compound  space group  method  result  experiment
orthorhombic Pd3Au2Ge  Cmmm  r²SCAN  Pd 4d contribution to N(E_F) in states per eV per Pd atom 0.28; Au 5d contribution to N(E_F) in states per eV per Au atom 0.10; Ge 4s contribution to N(E_F) in states per eV per Ge atom 0.10; Ge 4p contribution to N(E_F) in states per eV per Ge atom 0.41  -
rhombohedral ThPa2O7  R-3m  r²SCAN  closest Pa–O contact distance 2.09 angstrom; closest Th–O contact distance 2.40 angstrom  -
hexagonal LaAu2Ge  P63/mmc  r²SCAN  plasma energy ħω_p 4.44 eV; RMS Fermi velocity 5.70 ×10⁵ m/s; ρλ 15.5 ×10⁻¹⁶ Ω m²; lowest Drude plasma frequency 2.97 eV; maximum Drude plasma frequency 5.02 eV; product of bulk resistivity and mean free path (ρ_0λ) along the optimal axis 12.5 ×10⁻¹⁶ Ω m²  -
orthorhombic Pd8Cu2S  Immm  r²SCAN  reflectivity at 450 nm 55 %; reflectivity at 550 nm 56 %; reflectivity at 633 nm 59 %; reflectivity at 650 nm 60 %  -
tetragonal RuPt2  I4/mmm  r²SCAN  unscreened free-carrier plasma energy ħω_p 6.73 eV; minimum principal-axis bare plasma energy ħω_p,min 5.32 eV; localized surface plasmon resonance quality factor −ε_1/ε_2 at 633 nm 0.88; percentage of solar radiation absorbed by an opaque slab 21 %; T_lum (film thickness 10 nm) 12 %; spectral width of the indefinite-permittivity range 0.00 eV  -
ErAuIn  P-62m  r²SCAN  interband contribution to ε_2 at 0.5 eV 11; interband contribution to ε_2 at 0.75 eV 8.9; interband contribution to ε_2 at 1 eV 27; interband contribution to ε_2 at 1.25 eV 43; interband contribution to ε_2 at 1.5 eV 40; interband contribution to ε_2 at 2 eV 19  -
rhombohedral ScHf2Rh4Zn  R-3m  r²SCAN  reflectivity at 450 nm 37 %; reflectivity at 550 nm 39 %; reflectivity at 633 nm 41 %; reflectivity at 650 nm 43 %  -
orthorhombic ZnAl5  Amm2  r²SCAN  ρλ along the worst axis 6.45 ×10⁻¹⁶ Ω m²  -
monoclinic La2Mg3Cu2Al  Cm  r²SCAN  ρλ along the worst axis 24.8 ×10⁻¹⁶ Ω m²  -
orthorhombic SrZnAl2  Cmcm  r²SCAN  magnitude of the Zn quadrupole coupling constant 6.62 MHz; highest Zn NQR frequency 1.87 MHz; EFG tensor eigenvalue V_zz for Al 1.30 ×10²¹ V/m²; Al quadrupolar asymmetry parameter η_Q 0.76; magnitude of the Al quadrupole coupling constant 4.60 MHz; highest Al NQR frequency 1.27 MHz  -
Zr2SiSb3  P-4m2  r²SCAN  volume 22 Å^3/atom  -
orthorhombic Sr2SnS5  P21212  r²SCAN  E_f -1.4 eV/atom  -
C2H8CuMoN2O4  P21/c  r2SCAN+rVV10  volume 9 Å^3/atom  volume 9.54 Å³/atom (303 K, diffraction)
C26H24CuN6O6  P-1  HSE06  computed direct gap E_g^dir 3.77 eV  -
CdSnO3  Pnma  r²SCAN  Cd 4d PDOS per atom integrated over occupied states 10; occupied Cd 4d band centre relative to the VBM -6.19 eV; Sn 5s PDOS per atom integrated over occupied states 0.6; occupied Sn 5s band centre relative to the VBM -6.44 eV; Sn 5p PDOS per atom integrated over occupied states 0.9; occupied Sn 5p band centre relative to the VBM -3.83 eV  -
LuPtAs  P63/mmc  r²SCAN  reflectivity at 450 nm 40 %; reflectivity at 550 nm 41 %; reflectivity at 633 nm 50 %; reflectivity at 650 nm 50 %  -